LaYAl2O6 (space group I-42m), -1.2% biaxial strain in the (001) plane by DFT-PBEsol → atomic volume 10 Å³ per atom
ordered Cd0.5Hg0.5Br2, ultrathin sheet by HSE06@PBE → calculated lowest direct bandgap 3.418 eV
NiFePBr, ultrathin sheet by DFT (LDA) (remark: doubtful) → work function 4.9 eV
NaCl-type strontium oxide by DFT-PBEsol → atomic volume 17 Å³ per atom [experiment: volume = 17.01 Å³/atom (diffraction)]
Cs2Pd3Se4 (space group Fddd) by PET-OMAD-S (machine-learned potential) → ΔEf -0.7 eV atom⁻¹
cubic cadmium telluride, +1% biaxial strain in the (110) plane, other dimensions held by DFT-PBEsol → strain-induced change in total energy 1.609 meV per atom, mean biaxial stress (tension positive) 0.907 GPa
2H-SiC (space group P63mc), +0.75% biaxial strain in the (0001) plane by GFN1-xTB (tight binding) → strain-induced change in total energy 1.922 meV per atom, mean biaxial stress (tension positive) 3.578 GPa
MoZrN2 (space group P-6m2) by DFT-PBE (remark: without LO-TO splitting) → ω_max(Γ) 528 cm-1
Fe3CoNi2 (space group C2/m) by EAM (force field) → lowest Γ-point phonon frequency excluding acoustic modes (imaginary reported as negative) 75.27 cm-1
Cs2AgGaCl6 (space group P4/mmm), at 1 GPa by DFT-PBEsol → relative volume variation -3.063 %
brownmillerite-type Sr2In2O5, -0.8% uniaxial strain along [100] by DFT-r2SCAN → longest Sr bond length in the first coordination shell 2.810 angstrom, average transverse strain 0.267 %
BAs (boron arsenide) (space group P63/mmc), +1.5% biaxial strain in the (0001) plane by DFT (LDA) → calculated Eg 0.0 eV [experiment: unstrained BAs (cubic (zinc blende), F-43m): band gap = 1.82 eV (single crystal, 300 K, UV-visible absorption)]
BaSrTi2O6 (space group P4mm) by DFT-r2SCAN → atomic volume 12 Å³ per atom
LiCdO2 (space group R-3m) by DFT-PBEsol → electronic density of states near the Fermi level (within about 0.2 eV) 1.088 states/eV per atom, average vF 2.016 10⁵ m/s
CdCoTe2 (space group P-4m2) by MACE-MPA-0 (machine-learned potential) → ΔEf -0.1 eV atom⁻¹
Li7BiO6 (space group R3) by PET-OMAD-S (machine-learned potential) → Hill-averaged shear modulus GH 56.87 GPa, aggregate Young's modulus Y (VRH) 138.5 GPa, second-order elastic constant C11 155.4 GPa, second-order elastic constant C12 37.65 GPa, second-order elastic constant C13 50.40 GPa, second-order elastic constant C33 149.3 GPa
Cu2Te (copper(I) telluride) (space group C2/c) by DFT-PBE → ΔEf 0.1 eV atom⁻¹ [experiment: Cu2Te (phase not stated): formation enthalpy = -10 kcal/mol (298 K)]
wurtzite AlP (space group P63mc), -3.6% biaxial strain in the (11-20) plane by WC → atomic volume 20 Å³ per atom
Cd2SnS2Se (space group P3m1) by DFT-PBE → theoretical density 4.725 g/cm³, average nearest-neighbor distance ⟨dNN⟩ 2.656 angstrom, unit-cell parameter a 4.582 angstrom, cell length c 9.405 angstrom, average distance from the Sn site to its 4 nearest neighbors 2.647 angstrom
In3Li5O4 (space group C2/m) by DFT-PBEsol → average distance from the Li site to its 2 nearest neighbors 1.866 angstrom
SrGaSi2 (space group P4/mmm), at 0.5 GPa by PBE+SOC → electronic density of states near the Fermi level (within about 0.2 eV) 0.517 states/eV per atom
ordered Ge1.5Si1.5N4 (space group P-6), -1.6% biaxial strain in the (0001) plane by HSE06@PBE → calculated lowest direct bandgap 5.000 eV
PtCu4 (space group R-3m), +1.5% biaxial strain in the (0001) plane, other dimensions held by rSCAN → electronic density of states near the Fermi level (within about 0.2 eV) 0.331 states/eV per atom
YSc2InN4 (space group P4/mmm) by DFT-PBEsol → calculated lowest direct bandgap 0.383 eV
CsPbSnBr5 (space group Fmmm) by DFT (LDA) (remark: without LO-TO splitting) → ω_max(Γ) 157 cm-1
Ge2BiScS5 (space group P3m1), on the lattice of Ge2BiGaS5 by rev-vdW-DF2 → calculated lowest direct bandgap 0.905 eV
2H-WSe2 (space group P63/mmc) by DFT-r2SCAN → harmonic average of the effective mass of holes over crystal directions 0.836 m_0 [experiment: WSe2 (monolayer, P63/mmc): hole mass = 0.45 m_e (monolayer, temperature dependence of Shubnikov-de Haas oscillation amplitude)]
ScAlO3 (scandium aluminate) (space group C2/m) by DFT-PBE → atomic volume 11 Å³ per atom [experiment: ScAlO3 (Pnma): volume = 9.30 Å³/atom (293 K, diffraction)]
B27-titanium monoboride by PBE+rVV10L → electronic density of states near the Fermi level (within about 0.2 eV) 0.489 states/eV per atom
LiCSe2 (space group P21/c) by LAK (remark: doubtful: it includes the strain energy of another functional's geometry) → ΔEf -0.2 eV atom⁻¹
PdNi3GeSi3 (space group Pm) by DFT-PBEsol → unit-cell parameter a 5.301 angstrom, b-axis lattice constant 3.371 angstrom, cell length c 5.758 angstrom, theoretical density 7.091 g/cm³, average nearest-neighbor distance ⟨dNN⟩ 2.318 angstrom, conventional unit-cell parameter β 90.30 degrees
Ni3Ag3Sn2 (space group Pmm2) by PW91 → electronic density of states near the Fermi level (within about 0.2 eV) 0.568 states/eV per atom